Computed values

HSE06 hybrid DFT predicts that a neutral oxygen vacancy (site 1 of 2) in Fe3LaBa2O9 (P-3m1) (45 atoms per supercell) has a density of states within about 0.4 eV of the Fermi energy of 0.056 states/eV per atom, a spin polarization ratio near the Fermi energy of 100 %, a total magnetic moment per cell of 41 Bohr magnetons and a maximum spin magnetic moment on a single atom of 3.996 Bohr magnetons.
r2SCAN meta-GGA gives a neutral strontium vacancy (12-fold site) in Pd5Sr2P2 (P4/mmm) (36 atoms per supercell) a mean outward relaxation of the nearest neighbours around the defect of -0.126 angstrom and a maximum host-atom displacement of 0.134 angstrom.
HSE06 hybrid DFT gives neutral zinc on the iron site in Zn4FeSc (F-43m) (24 atoms per supercell) a density of states within about 0.4 eV of the Fermi energy of 0.351 states/eV per atom, a spin polarization ratio near the Fermi energy of 4.00 %, a total magnetic moment per cell of 4.16 Bohr magnetons and a maximum spin magnetic moment on a single atom of 2.845 Bohr magnetons.
WC predicts that the (11-20) surface of MoRu2Co (P-6m2) (4.0 Å film) has an E_vac − EF of 3.91 eV.
OFR2 gives a silver substitutional on gold in CuAuYMg (F-43m) (1/8 substitution) a density of states within about 0.4 eV of the Fermi energy of 0.604 states/eV per atom.
PBEsol+D3(BJ) predicts that a neutral magnesium vacancy in CuMg2As2O8 (P-1) (26-atom supercell, referenced to the pure elements) (remark: doubtful: it includes the strain energy of another functional's geometry) has a defect formation energy of 8.29 eV.
HISS+SOC predicts that the (101) face of Lu2Ba3O6 (I4/mmm) (slab thickness = 4.2 Å) has a computed minimum direct band gap of 4.289 eV.
r2SCAN meta-GGA gives the (100) surface of Cu5Ge (Cmmm) (7.3 Å film) a density of states within about 0.2 eV of the Fermi energy of 0.315 states/eV per atom.
r2SCAN meta-GGA predicts that the (11-20) surface of Ca2RhAl (R3m) (6.3 Å film) (remark: doubtful) has a density of states within about 0.2 eV of the Fermi energy of 0.798 states/eV per atom.
r2SCAN meta-GGA predicts that In2Ti5Sb (I4/mmm) has a lattice constant a of 4.171 angstrom, a length of lattice vector c of 16.83 angstrom, a density ρ of 6.699 g/cm3, a mean nearest-neighbor separation of 2.915 angstrom and a minimum interatomic distance of 2.903 angstrom.
HSE06+D3(BJ) predicts that kermesite (antimony oxysulfide) (remark: doubtful: it includes the strain energy of another functional's geometry) has an enthalpy of formation of -0.70 eV per atom.
HSE06 hybrid DFT predicts that the (10-10) face of Cu2RhMg3 (P-3m1) (slab thickness = 3.8 Å) has a density of states within about 0.2 eV of the Fermi energy of 0.344 states/eV per atom.
DFT (PBEsol) predicts that RbSb (P212121) has an enthalpy of formation of -0.42 eV per atom. Experiment gives RbSb (P212121) a formation enthalpy of -100 kJ/mol (298.15 K, National Bureau of Standards selected value).
r²SCAN+D3(BJ) gives SnSr2O2S2 (C2/m) an enthalpy of formation of -2.23 eV per atom.
HSEsol gives a slab cut parallel to the (11-20) plane of NiSrSi2 (about 10 Å thick, orientation given in the ordered crystal's axes, with platinum in place of the outermost nickel) an E_vac − EF of 3.54 eV.
r2SCAN meta-GGA gives TaTiCN (R3m) an enthalpy of formation of -1.27 eV per atom.
optB88-vdW gives Ni2MgSi2 (I4/mmm) a density of states within about 0.4 eV of the Fermi energy of 0.479 states/eV per atom.
HSE06 hybrid DFT gives the (010) face of Ga2NiSc (Cmcm) (slab thickness = 4.7 Å) a computed Eg of 0.00 eV.
r2SCAN meta-GGA predicts that the (110) face of Cu3Ni7 (C2/m) (slab thickness = 10.1 Å) has an E_vac − EF of 4.67 eV.
r2SCAN meta-GGA predicts that Ti8Fe6IrRh (I4/mmm) (remark: doubtful) has a density ρ of 7.737 g/cm3, a mean nearest-neighbor separation of 2.572 angstrom, a lattice constant a of 4.239 angstrom, a length of lattice vector c of 24.20 angstrom, a mean separation ⟨d⟩ between rhodium and its 14 closest neighbors of 2.822 angstrom and a mean separation ⟨d⟩ between iridium and its 14 closest neighbors of 2.822 angstrom.
r2SCAN meta-GGA gives a tellurium substitutional on phosphorus in Mg2BaP2 (I4/mmm) (1/18 substitution) (remark: doubtful) a substitution energy of 0.39 eV.
BEEF-vdW predicts that a cadmium substitutional on silicon in α-quartz silicon dioxide (1/18 substitution) has a total magnetic moment per cell of 2.002 Bohr magnetons and a maximum spin magnetic moment on a single atom of 0.330 Bohr magnetons.
HSE12s predicts that a neutral silicon vacancy in VSr3Si2O8 (P-3m1) (42 atoms per supercell) (remark: doubtful) has a computed largest eigenvalue gap in the neighborhood of the Fermi level of 2.513 eV.
DFT (PBEsol) predicts that the (11-20) face of CaSrSi4 (P-3m1) (slab thickness = 7.8 Å) has a density of states within about 0.2 eV of the Fermi energy of 0.365 states/eV per atom.
DFT (PBEsol) gives Ta3Ir3RuAl (I4/mmm) an enthalpy of formation of -0.61 eV per atom.
r2SCAN meta-GGA gives H substituting for O (4-fold site) in CaSc2MoO6 (R3) (1 in 24) (remark: doubtful: two programs disagree under PBEsol) a maximum spin magnetic moment on a single atom of 1.794 Bohr magnetons.
r2SCAN meta-GGA predicts that Al6Ir5 (C2/m) has a lattice constant a of 7.216 angstrom, a lattice parameter b of 12.68 angstrom and a length of lattice vector c of 4.232 angstrom.
DFT (PBEsol) predicts that a nickel substitutional on palladium in PdRb2Cl4F2 (C2/m) (1/4 substitution) has a computed largest eigenvalue gap in the neighborhood of the Fermi level of 0.842 eV and a computed energy gap between occupied and unoccupied states of 0.842 eV.
DFT-LDA gives Fe2S3N (Pm) a density of states within about 0.4 eV of the Fermi energy of 0.528 states/eV per atom, a spin polarization ratio near the Fermi energy of -28.10 % and a maximum spin magnetic moment on a single atom of 0.846 Bohr magnetons.
HSE06 hybrid DFT predicts that Hg2SnZnPb4Te8 (C2/m) has a density of states within about 0.4 eV of the Fermi energy of 0.170 states/eV per atom.
r²SCAN+D3(BJ) gives a bromine substitutional on sulfur (site 5 of 7) in Sn2Zr2S7Se (P3m1) (3.57% Br substitution) a computed largest eigenvalue gap in the neighborhood of the Fermi level of 0.660 eV and a computed energy gap between occupied and unoccupied states of 0.000 eV.
vdW-DF2 predicts that the (100) surface of V7Ge (I4/mmm) (10.5 Å film) (remark: doubtful: it includes the strain energy of another functional's geometry) has a surface energy σ of 1.85 J m⁻².